Experiment gives CuGaS2 (I-42d) a band gap of 2.4 eV (chalcopyrite, 300 K).
Task: estimate the HSE06 result for chalcopyrite CuGaS$_2$.
Answer: calculated band gap 2.15 eV

Task: estimate the HSE06 result for F6 K1 Rb2 Sc1 (I4/m).
Answer: calculated band gap 8.82 eV

Q: What does HSE06 give for K3FeO3 (C2/m)?
A: The calculated band gap is 3.65 eV.

Task: estimate the HSE06 result for Ag2 F8 Si1 Sr1 (P2/m).
Answer: calculated band gap 4.08 eV

Q: What does HSE06 give for Rh1 Ru1 S4 (P2$_1$/c)?
A: The calculated band gap is 0.00 eV.

Task: estimate the HSE06 result for K5 O4 Sc1 (Pmmn).
Answer: calculated band gap 3.62 eV

Q: What does HSE06 give for Br1 Eu2 P1 (R$\bar{3}$m)?
A: The calculated band gap is 0.57 eV.

Task: estimate the HSE06 result for RaLa2FeS5 (I4/mcm).
Answer: calculated band gap 1.44 eV

Task: estimate the HSE06 result for Hf1 Ni2 Si1 (P6$_3$/mmc).
Answer: calculated band gap 0.00 eV

In experiments on HgO (Pnma), the band gap is 1.9 eV (powder).
Task: estimate the HSE06 result for cinnabar-type HgO.
Answer: calculated band gap 2.42 eV

Q: What does r²SCAN+rVV10 give for C$_{12}$H$_8$CuN$_6$O$_7$ (C2/c)?
A: The calculated band gap is 1.73 eV.

Q: What does r²SCAN+U give for Cr1 O8 P2 Pa1 (C2/m)?
A: The calculated band gap is 0.95 eV.